Computed values

| Compound | Space group | System | Method | Remark | Result | measured |
|---|---|---|---|---|---|---|
| Ga₄SbPBi₂ | I4̄, tetragonal | - | B3LYP | - | V/N 29.4 Å3/atom | - |
| SrB₂Se₄ | Cccm, orthorhombic | - | DFT-PBEsol | - | enthalpy of formation -0.70 eV atom⁻¹ | - |
| ZrS₂ | R3̄m, rhombohedral | (0001) plane strained biaxially by +2% | rev-vdW-DF2 | - | V/N 23.5 Å3/atom | - |
| In3Al2N3As2 | R3m | at 1.5 GPa | r²SCAN+SOC | - | V/N 17.7 Å3/atom | - |
| Cu₂GeO₃ | Cc, monoclinic | - | MACE-MPA-0+D3(BJ) (machine-learned potential) | - | G_Hill 20.07 GPa; Young's modulus E in the Hill approximation 54.97 GPa; ν (Hill average) 0.369; longitudinal wave speed cL in a polycrystal 4.179 km/s; polycrystalline transverse sound velocity 1.904 km/s; Debye characteristic temperature from elastic data 276.2 K | - |
| La₂Ag₃Zn | Cm, monoclinic | - | DFT (LDA) | - | calculated energy band gap 0.00 eV | - |
| Ti3Ta2NbC6 | P-3m1 | - | PET-OMAD-S (machine-learned potential) | - | V/N 10.4 Å3/atom | - |
| Rb2NaCaF6 | Fm-3m | at 9 GPa | HISS | - | V/N 14.9 Å3/atom | - |
| Ni₄GeSi | P4/mmm, tetragonal | - | PBEsol+SOC | doubtful | density of electronic states g(E) within roughly 0.2 eV on either side of the Fermi level 0.403 states/eV per atom | - |
| CuNbO3 | C2/m | +1% biaxial strain in the (001) plane | DFT-PBEsol | - | calculated lowest direct bandgap 1.098 eV | unstrained CuNbO3 (C2/m): smallest direct gap 2.09 eV (powder, diffuse reflectance) |
| zinc-blende ZnS | F-43m | +4.5% shear strain between [110] and [001] | DFT-r2SCAN | - | average nearest-neighbor distance 2.321 Å; shortest S nearest-neighbour distance 2.321 Å; longest S–neighbour distance in the first coordination sphere 2.349 Å | - |
| Ca₂Pd₃Si | R3̄m, rhombohedral | (112̄0) plane strained biaxially by +2% | optPBE-vdW | - | V/N 19.2 Å3/atom | - |
| BiSbTe₅ | Cm, monoclinic | -1% [010] uniaxial strain | r²SCAN+D3(BJ) | - | longest Sb–neighbour distance in the first coordination sphere 3.470 Å; average strain perpendicular to the loading direction 0.303 % | - |
| CsRb₃K₂Tl₂Te₄ | Pm, monoclinic | - | r²SCAN+SOC | - | V/N 46.8 Å3/atom | - |
| Rb2PdH6 | Fm-3m | - | PET-OMAD-S (machine-learned potential) | - | G_Hill 7.37 GPa; Young's modulus E in the Hill approximation 18.87 GPa; C11 24.09 GPa; C12 9.34 GPa; C44 7.37 GPa; ν (Hill average) 0.279 | - |
| KNaZrCl6 | I-4 | - | evGW@r²SCAN | - | calculated energy band gap 7.45 eV | - |